tetragonal K2ZnGeSe4 (space group P4/nbm) was studied in SevenNet-0 (machine-learned potential), where its E$_{f}$ equals -0.84 eV per atom.
Within PBEsol, hunchunite (PbAu$_{2}$) (remark: without LO-TO splitting) is found to have a highest Γ-point phonon frequency of 185 cm^-1.
Within HSE06, Sc$_{5}$P$_{4}$Sb (space group R$\bar{3}$m, no. 166) (fixed Y$_{5}$P$_{4}$Sb cell) is found to have a density of electronic states g(E) within roughly 0.2 eV on either side of the Fermi level of 0.140 states/eV per atom.
Within r²SCAN+rVV10, MnCoAl4O8 (space group F-43m) (remark: not the ground state) is found to have a mean atomic volume of 9.6 A^3/atom.
SrAs$_{2}$Se$_{3}$S (space group P1, no. 1) (P1 ordering, 36% unlike pairs) was studied in MN15 (remark: doubtful: it includes the strain energy of another functional's geometry), where its total energy with respect to the P1 configuration with 54% unlike-atom pairs equals 22.84 meV atom⁻¹.
LaYFe2CSi2 (space group Cm) (+1.2% uniaxial strain along [010]) was studied in SevenNet-0 (machine-learned potential), where its ΔE vs. the undeformed cell equals 0.849 meV atom⁻¹ and its uniaxial stress (tension positive) equals 1.390 GPa.
Within PBEsol, TcCaF$_{6}$ (space group R$\bar{3}$, no. 148) ((0001) plane strained biaxially by -3%) (remark: doubtful: the cell's symmetry or starting geometry may have kept it from a lower structure) is found to have a mean atomic volume of 17.7 A^3/atom.
Within r2SCAN, Al$_{2}$CoIr$_{2}$VTi$_{2}$ (space group P$\bar{4}$m2, no. 115) (P$\bar{4}$m2 ordering, 100% unlike pairs) is found to have a cell parameter a of 4.294 Å, a cell length c of 6.090 Å, a volumetric mass density of 9.521 g/cm^3 and an average nearest-neighbor distance of 2.616 Å.
Within r²SCAN+D3(BJ), β-vanadium(V) oxide ((001) plane strained biaxially by +1%) is found to have a calculated VBM–CBM gap of 1.69 eV. Measurements on unstrained V2O5 (orthorhombic layered (Pmmn)) find an optical gap of 2.38 eV (optical reflectance).
Within r2SCAN, Pd$_{4}$VW (space group P4/mmm, no. 123) is found to have a calculated VBM–CBM gap of 0.00 eV.
Zn$_{6}$ScY (space group P4/mmm, no. 123) was studied in WC, where its E$_{f}$ equals -0.25 eV per atom.
Within OFR2, CuMgRbTe$_{2}$ (space group I$\bar{4}$m2, no. 119) (uniaxial strain ∥ [110]: +2%) is found to have a ΔE vs. the undeformed cell of 0.930 meV atom⁻¹ and a uniaxial stress (tension positive) of 0.471 GPa.
RbKZnTe (space group F-43m) was studied in PET-MAD-S 1.6 (machine-learned potential), where its E$_{f}$ equals -0.64 eV per atom.
Within r2SCAN, Hf3Nb2C3N2 (space group I4/mmm) is found to have a bulk modulus of 276 GPa.
C14 Co$_{2}$Ta (space group P6$_{3}$/mmc, no. 194) ((10$\bar{1}$0) plane strained biaxially by +3.6%) was studied in PBEsol, where its mean atomic volume equals 12.7 A^3/atom. Experiment gives unstrained Co2Ta (Fd-3m) a volume of 12.59 Å³/atom (diffraction).
Ni$_{3}$CoGeSi$_{3}$ (space group Pm, no. 6) was studied in PET-OMat-S (machine-learned potential) (remark: without LO-TO splitting), where its highest Γ-point phonon frequency equals 406 cm^-1.